Simulation summary

Q: What does TM give for Mo1 Se1 Te1 (R3m) (ε<sub>biax</sub> = +1.5% in the (0001) plane)?
A: The calculated band gap is 0.63 eV.

Task: estimate the r²SCAN result for Au1 Cd3 Pt2 (P4/mmm).
Answer: calculated band gap 0.00 eV

In experiments on unstrained K2CdSnS4 (monoclinic), the band gap is 2.2 eV.
Task: estimate the r2SCAN+D3(BJ)-ATM result for K2CdSnS4 (C2) (+1.6% uniaxial strain along [010]).
Answer: calculated band gap 2.44 eV

Q: What does PBEsol give for As5 Ga1 In6 Sb2 (R3m)?
A: The calculated band gap is 0.00 eV.

Q: What does HSE06 give for As1 Ba2 P3 Sb2 Sr1 (Cm)?
A: The calculated band gap is 0.00 eV.

Task: estimate the LDA result for sodium tetrachloroindate (I-4).
Answer: calculated band gap 3.25 eV

Task: estimate the BEEF-vdW result for Nb1 Zr2 (I4/mmm) (at the lattice parameters of Ta<sub>2</sub>Nb).
Answer: calculated band gap 0.00 eV

Task: estimate the HSE06 result for B1 P1 Si2 (I-42d).
Answer: calculated band gap 0.94 eV

Q: What does mTASK give for MgTiIrGa (F-43m)?
A: The calculated band gap is 1.49 eV.

Q: What does DD-RSH-CAM give for CsKBe2Br6 (Cm)?
A: The calculated band gap is 7.54 eV.

Q: What does DD-RSH-CAM give for InGa4PAs4 (R3m) (-0.75% biaxial strain in the (0001) plane)?
A: The calculated band gap is 0.93 eV.

Task: estimate the HSE06 result for Ta3Nb5Pt2 (Amm2) (+1.2% shear strain between [010] and [100]).
Answer: calculated band gap 0.00 eV

Task: estimate the PBEsol+SOC result for Fe3 V1 Zr2 (R-3m) (remark: doubtful).
Answer: calculated band gap 0.00 eV

Q: What does GW (G₀W₀@r2SCAN) give for CdZn3Te4 (R3m) (+1.5% uniaxial strain along [11-20])?
A: The calculated band gap is 2.09 eV.

Task: estimate the r2SCAN0 result for Cs2CaMgP2 (P-4m2).
Answer: calculated band gap 2.99 eV

Q: What does HSE06 give for B1 Ga3 N2 P2 (P-4m2)?
A: The calculated band gap is 1.09 eV.

Task: estimate the HSE06 result for Pb3 S1 Te2 (Imm2) (at the lattice parameters of Hg<sub>3</sub>STe<sub>2</sub>) (remark: doubtful: the cells may differ in a second way, such as a distortion that only some of them made, so their differences needn't come from the stated change).
Answer: calculated band gap 0.25 eV

Q: What does r2SCAN0+SOC give for Ba1 Cs1 N3 O6 (R3)?
A: The calculated band gap is 5.32 eV.

Task: estimate the MS1 result for Co3 Y2 Zn1 (R-3m) (remark: doubtful: it relaxed to a cell whose proportions differ from the given one's by over 8%).
Answer: calculated band gap 0.00 eV

Q: What does HSE06 give for C1 N3 V2 W2 (Pm)?
A: The calculated band gap is 0.00 eV.

Task: estimate the HSE06 result for Fe1 Nb2 V3 (R-3m) ((0001)-plane biaxial strain: +3%, cell clamped out of plane).
Answer: calculated band gap 0.00 eV

Q: What does HSE06 give for Br6 Cs1 V1 (C2/m)?
A: The calculated band gap is 1.39 eV.

Q: What does PBEsol+D3(BJ)+SOC give for As1 Au3 H3 La3 Sb2 (R3)?
A: The calculated band gap is 0.31 eV.

Task: estimate the HSE06 result for Ru1 Zn2 Zr3 (P4/mmm).
Answer: calculated band gap 0.00 eV

Q: What does HSE06 give for Cs2LiAlF6 (P-3m1)?
A: The calculated band gap is 9.39 eV.

Task: estimate the HSE06 result for ordered K<sub>2</sub>S<sub>0.5</sub>Te<sub>0.5</sub> (R-3m) (at the lattice parameters of Rb<sub>4</sub>STe).
Answer: calculated band gap 2.47 eV

Q: What does LAK give for Au1 Cu1 Y2 (Amm2)?
A: The calculated band gap is 0.00 eV.

Q: What does rev-vdW-DF2 give for Ir1 Ni1 Si2 (Pmc2<sub>1</sub>)?
A: The calculated band gap is 0.00 eV.

Q: What does HSE06 give for Ba2 H4 Pd1 (I4/mmm)?
A: The calculated band gap is 2.15 eV.

When Bi2Se3 (trigonal layered, R-3m) is measured, the band gap is 0.2 eV (optical measurement).
Task: estimate the r2SCAN+D4 result for bismuth selenide (R-3c).
Answer: calculated band gap 0.88 eV

Q: What does PBEsol give for Ga1 N5 Y4 (Immm)?
A: The calculated band gap is 0.57 eV.

Measurements on unstrained SnO (P4/nmm) find a band gap of 0.7 eV.
Q: What does HSE06 give for tin monoxide (Pmn2<sub>1</sub>) ((001)-plane biaxial strain: +2%, cell clamped out of plane)?
A: The calculated band gap is 2.23 eV.